Calculated properties

| Crystal | Space group | Case | Theory | Remark | Result | measured |
|---|---|---|---|---|---|---|
| Ga4NP2As | Pmm2 | - | HSE | - | calculated direct band gap 0.947 eV | - |
| NiSnGe | F-43m | - | optB88-vdW | - | mean atomic volume 18.6 Å³ per atom | - |
| SnGeO4 | Pmmm | - | rigid-ion Morse (force field) | - | min. optical phonon freq. at Γ (imag. as negative) 100.6 cm-1 | - |
| RbScS2O8 | P-3m1 | - | r2SCAN+D3(BJ)-ATM | - | mean atomic volume 15.6 Å³ per atom | - |
| Hf3Mo2Pd | P4/mmm | - | r²SCAN | - | density of states within about 0.2 eV of the Fermi energy 0.908 states/eV per atom; unscreened plasma energy averaged over polarisation directions 5.038 eV; free-carrier plasma energy in the ab plane 5.445 eV; Drude plasma frequency for light polarized along c 4.104 eV; direction-averaged resistivity scaling figure of merit (ρ_0λ) 9.088 10⁻¹⁶ Ω m²; in-plane ρλ product 7.647 10⁻¹⁶ Ω m² | - |
| In3AlN2SbP | Cm | - | r²SCAN | - | mean atomic volume 20.7 Å³ per atom | - |
| TiNiSb | P63mc | - | r2SCAN+rVV10 | - | mean atomic volume 16.4 Å³ per atom | TiNiSb (F-43m): volume 16.87 Å³/atom (diffraction) |
| Ca2PtPd | P4/mmm | - | TM | - | mean atomic volume 20.8 Å³ per atom | - |
| CsAuMgTe2 | Cmme | (010) plane strained biaxially by +3%, remaining dimensions unchanged | GGA-PBEsol | - | E(ε) − E(0) 6.608 meV per atom; half-trace of the in-plane stress tensor (compression negative) 0.951 GPa | - |
| TiZnIr2 | P4/mmm | - | PET-OMAD-S (machine-learned potential) | - | mean atomic volume 13.9 Å³ per atom | - |
| Mn2Ga2S5 | P-3m1 | - | LDA | not the ground state | net magnetic moment μ 1.02 μ_B/atom | - |
| Mg3Zn2O5 | C2/m | - | DD-r2SCANH | - | calculated energy gap 5.93 eV | - |
| Ti3Ge | I4/mmm | - | GGA-PBEsol | - | bulk modulus B_0 135 GPa | - |
| TiZr2Ru | I4/mmm | - | WC | doubtful: it includes the strain energy of another functional's geometry | ΔE_f -0.30 eV per atom | - |
| SiP | P-3m1 | - | MACE-MPA-0+D3(BJ) (machine-learned potential) | - | mean atomic volume 20.1 Å³ per atom | SiP (Cmc21): volume 20.64 Å³/atom (293 K, diffraction) |
| Lu2FeZnO6 | R-3 | - | LDA | - | calculated energy gap 0.00 eV | - |
| Mg2Zn3CdSe2Te4 | C2 | - | r²SCAN | - | mean atomic volume 29.0 Å³ per atom | - |
| Ta3GeAs5 | C2 | - | r²SCAN | - | mean atomic volume 16.6 Å³ per atom | - |
| KTlPb2Cl6 | R3 | ε_biax = +1% in the (10-10) plane | r²SCAN | - | mean atomic volume 33.7 Å³ per atom | - |
| Tl3VO4 | Imm2 | +1.5% strain along [100], no Poisson relaxation | HSE | - | calculated energy gap 3.40 eV | - |
| MgCrCl6 | R-3 | - | HSE | doubtful: the run may have ended in a false, metastable or unconverged electronic or spin state | calculated energy gap 0.00 eV | - |
| CeSH | P63/mmc | - | GGA-PBEsol | - | mean atomic volume 15.9 Å³ per atom | - |
| Ca4PBiBr2 | P2/m | - | GGA-PBEsol | - | mean atomic volume 29.0 Å³ per atom | - |
| CaO2 | C2/c | +1% uniaxial strain along [010] | r²SCAN | - | E(ε) − E(0) 0.513 meV per atom; uniaxial tensile stress (negative in compression) 1.336 GPa | - |